First-principles data

At the HSE06 level, Ca(VO)2(PO4)2 (space group Fdd2) (remark: the magnetic order is undecided) shows a highest magnetic moment on any atom of 0.72 μ_B, a saturation magnetisation μ_0M_s of 0.14 T and an energy of the lowest non-ferromagnetic order relative to the ferromagnetic state of 0.0 meV per magnetic atom. Measurements on it find an ordered moment of 0.9 μB (powder, for V, 1.8 K, saturation magnetization per V).
According to r²SCAN, monoclinic Al3Au8La3 (space group C2/m) has a magnetic moment of 0.0 Bohr magnetons per atom.
According to r2SCAN+rVV10, rhombohedral Bi2GaSe4 (space group R-3m) has a compression modulus of 35 GPa.
According to r²SCAN, a (111) slab of tetragonal CdSn2Tb (space group P4/mmm) has a surface energy γ of 0.6 J/m2.
At the r²SCAN level, orthorhombic Nb3Nd2Si4 (space group Pnma) shows a mean atomic volume of 19 Å3/atom.
At the r²SCAN level, monoclinic C2TiZr2 (space group C2/m) shows a ρ of 5.80 g/cm³, a formation energy with respect to competing phases of 65 meV/atom, a cohesive energy per atom of 7.08 eV per atom and a density of states at the Fermi level of 0.35 per eV per atom.
According to HSE06+D3, orthorhombic Au2GeSTe2 (space group Cmc21) has an E_f of 0.0 eV per atom.
According to r²SCAN, the (110) surface of Ba16PrAg8Sc7O32 (space group I4/mmm) has a surface energy γ of 0.8 J/m2.
At the r²SCAN level, a dilute Nb solute in orthorhombic Hf2N2Sc (space group Immm) shows a Nb solution energy E_sol of 0.28 eV, an enthalpy of solution of Nb at saturation of 0.28 eV and a misfit volume of Nb of -3.1 Å3.
At the PBEsol, for its lowest face level, B1 SbY shows a surface energy γ of 0.64 J/m2 and a Φ of 4.14 eV.
According to r²SCAN, trigonal Cu6Si2Zr (space group P-3m1) has a ρ of 7.46 g/cm³, a formation energy with respect to competing phases of 40 meV/atom, a cohesive energy per atom of 4.53 eV per atom and a density of states at the Fermi level of 0.34 per eV per atom.
According to r²SCAN, Hf2ZnAl5 (space group Pbam) has a square root of the Fermi-surface average of v_F² of 7.78 10⁵ m/s, a plasma frequency along the a axis of 5.40 eV, a plasma frequency ω_p along b of 5.26 eV and a c-axis plasma frequency of 5.26 eV.
According to r2SCAN+rVV10, hexagonal I6NbO4Pr3 (space group P63/m) has an E_f of -2.4 eV per atom.
According to r²SCAN, a (20-25) slab of rhombohedral Al6MnTa6 (space group R-3m) has a workfunction of 4.2 eV.
According to HSE06, cubic Ho3O6Sc (space group Ia-3) (remark: 4f levels left out) has a theoretical VBM–CBM gap of 5.4 eV.
According to r²SCAN, hexagonal GaHfMn6Sn5 (space group P-6m2) has an E_f of -0.1 eV per atom.
At the r²SCAN level, orthorhombic Bi2O2S (space group Pnnm) shows a ρ of 8.85 g/cm³, a formation energy with respect to competing phases of -29 meV/atom and a cohesive energy per atom of 3.66 eV per atom.
According to G0W0 with spin-orbit coupling, triclinic BaGa2GeSe6 (space group P1) has a theoretical VBM–CBM gap of 3.1 eV. Experimentally, BaGa2GeSe6 (R3) has a band gap of 2.81 eV.
According to r2SCANh, PbZr7O8Se8 (space group R3) (no spin) has a mean atomic volume of 17 Å3/atom.
According to HSE06, cubic Ni2S4Zn (space group Fd-3m) has a theoretical VBM–CBM gap of 0.0 eV.
At the r²SCAN level, monoclinic AlCo3Si5 (space group C2/c) shows an average energy of a set of vacancies of 1.64 eV.
At the r²SCAN level, mullite-type Al2Bi2Fe2O9 shows a ρ of 6.22 g/cm³, a formation energy with respect to competing phases of 32 meV/atom and a cohesive energy per atom of 5.17 eV per atom.
According to r²SCAN, rhombohedral Sb3Sn (space group R-3m) has a formation energy with respect to competing phases of 44 meV/atom, a cohesive energy per atom of 2.69 eV per atom and a density of states at the Fermi level of 0.39 per eV per atom.
At the r2SCAN+rVV10 level, a (11-20) slab of rhombohedral F48MoSe7 (space group R-3) shows a surface energy γ of 0.1 J/m2.
According to the free ion's multiplets, rhabdophane-type O4PSm (space group P6422) has a 300 K effective moment of the f-block ion in the free-ion limit of 1.6 μ_B.
According to r²SCAN, orthorhombic Al2La2O7Sr (space group Cmcm) has a shear modulus μ of 107 GPa and an E-modulus of 266 GPa. As measured, Al2La2O7Sr (I4/mmm) has a shear modulus of 100 GPa.
At the r²SCAN level, a (001) slab of tetragonal Be2Hf2Tl (space group P4/mbm) shows a surface energy γ of 2.3 J/m2.
At the r²SCAN level, a neutral Ba vacancy (V_Ba) in tetragonal Ag2BaGe2 (space group I4/mmm) (under barium-rich conditions) shows a formation energy E_f of 4.0 eV.
At the r2SCAN+rVV10 level, Sc3RhO6 (space group R-3) shows an E_f of -3.2 eV per atom.
At the r²SCAN level, a (111) slab of tetragonal AuGa2Zr (space group P4/mmm) shows a DFT-r2SCAN adsorption energy of atomic hydrogen of -0.21 eV, a DFT-r2SCAN adsorption energy of atomic nitrogen of -1.08 eV and a r2SCAN-calculated ΔΔE_ads(H − N) of 0.87 eV.
At the r2SCAN+U level, triclinic Cs3Cu4O32PbS8 (space group P1) (remark: the magnetic order is undecided) shows a highest magnetic moment on any atom of 1.01 μ_B, a saturation magnetisation μ_0M_s of 0.05 T and an energy of the lowest non-ferromagnetic order relative to the ferromagnetic state of -7 meV per magnetic atom.
According to r²SCAN, ε-VO(PO4) (space group Cc) has a compression modulus of 58 GPa.